hexagonal silver oxide [No. 164], +1% uniaxial strain along [11-20] | r²SCAN | volume: 14.2 Å³ per atom [measured: unstrained Ag2O (Pn-3m): volume 17.98 Å³/atom (diffraction)]
GaIn₂Sb₃ [No. 156] | GGA-PBE (remark: without LO-TO splitting) | top optical phonon: 193 cm⁻¹
FeO₆Ru₂Sr [No. 225] | GGA-PBE (remark: doubtful) | density: 6.240 g/cm³ | mean distance to the nearest neighbour: 2.105 Å | lattice constant a: 7.775 Å | mean distance from the Fe site to its 12 nearest neighbours: 2.749 Å
CdCl₈Cu₆ [No. 225] | PET-MAD-S 1.6 (machine-learned potential) | lowest optical phonon at the zone centre (negative if imaginary): -75.91 cm⁻¹
CaMgTe2 [P3m1] | PBE0@PBE | computed smallest direct gap: 3.798 eV
monoclinic MnSb2S4 [C2/m], +1.5% biaxial strain in the (001) plane, other dimensions held | HSEsol | computed band gap: 1.62 eV [measured: unstrained MnSb2S4 (phase not stated): band gap 1.0 eV (600 to 750 K, thermal gap, electrical conductivity)]
bcc Fe [Im-3m] | r²SCAN | bulk modulus: 183 GPa [measured: bulk modulus 170 GPa (α)]
Bi₂GeTe₄ [No. 166], -2% biaxial strain in the (0001) plane | GFN1-xTB (tight binding) (remark: without LO-TO splitting) | top optical phonon: 189 cm⁻¹ [measured: unstrained Bi2GeTe4 (R-3m): highest zone-centre phonon 159.8 cm⁻¹ (single crystal, 4 K, Raman scattering)]
Zr2Si3C3Sn2 [R3m] | r²SCAN | energy of formation: 0.47 eV per atom
ordered Sr₀.₅Ca₀.₅TiO₃ [No. 99], on the lattice of SrPbTi2O6 | GGA-PBEsol (remark: doubtful) | hole mass (harmonic mean over directions): 1.414 m_e
GaInTe₄Zn [No. 5], -1.5% biaxial strain in the (001) plane | r²SCAN | longest distance from In to its first shell of neighbours: 2.803 Å | strain normal to the (001) plane: 0.681 %
AuLi₂Sn [No. 216] | GGA-PBE | volume: 17.6 Å³ per atom [measured: volume 16.68 Å³/atom (diffraction)]
Ba₂CaO₉Ti₃ [No. 65] | GGA-PBEsol | volume: 12.1 Å³ per atom
hexagonal close-packed thallium, -0.5% biaxial strain in the (0001) plane | GGA-PBE (remark: doubtful: the k-mesh, or the interpolation on it, may be too coarse) | lattice constant c: 5.576 Å | density: 10.85 g/cm³ | mean distance to the nearest neighbour: 3.477 Å | shortest distance from Tl to its first shell of neighbours: 3.477 Å | strain normal to the (0001) plane: 0.319 % [measured: unstrained Tl (hcp, P63/mmc): density 11.85 g/cm³ (298 K); unstrained Tl (hexagonal, P63/mmc): a = 3.46, c = 5.53 Å]
In4GaAl2P7 [R3m], at 0.5 GPa | GGA-PBEsol | lattice constant a: 4.019 Å | lattice constant c: 69.05 Å | density: 4.125 g/cm³ | mean distance to the nearest neighbour: 2.419 Å | shortest distance from Al to its first shell of neighbours: 2.350 Å | longest distance from Al to its first shell of neighbours: 2.423 Å
Al₂LaLuO₆ [No. 155], +2.4% biaxial strain in the (0001) plane | HSE06@PBE (remark: doubtful: the result may have an error that comes from the set-up or the analysis) | computed band gap: 6.74 eV
N₅Nb₃TaV [No. 160] | WC | computed band gap: 0.00 eV
MnMoN [No. 119] | MACE-MPA-0 (machine-learned potential) | lowest optical phonon at the zone centre (negative if imaginary): 124.8 cm⁻¹
CuO₆Sn₅ [No. 99], +2.4% biaxial strain in the (001) plane | rev-vdW-DF2 | density of states within about 0.4 eV of the Fermi level: 0.160 states/eV per atom | energy relative to the unstrained cell: 10.36 meV/atom | mean in-plane stress, positive in tension: 3.997 GPa
cobalt chloride, sheet | GGA-PBEsol | work function: 5.95 eV
PbFI, sheet, -1.5% biaxial strain in its plane | GGA-PBEsol | electron affinity: 4.12 eV
CaS [Fm-3m], on the lattice of SrS | GW (G₀W₀@LDA) | computed smallest direct gap: 4.474 eV [measured: unstrained CaS (phase not stated): smallest direct gap 5.34 eV (2 K, at X)]
Bi₂CaMg₂ [No. 164] | WC (remark: without LO-TO splitting) | top optical phonon: 231 cm⁻¹
Al₂O₆ScTi [No. 164] | rSCAN (remark: doubtful: it includes the strain energy of another functional's geometry) | energy of formation: -3.43 eV per atom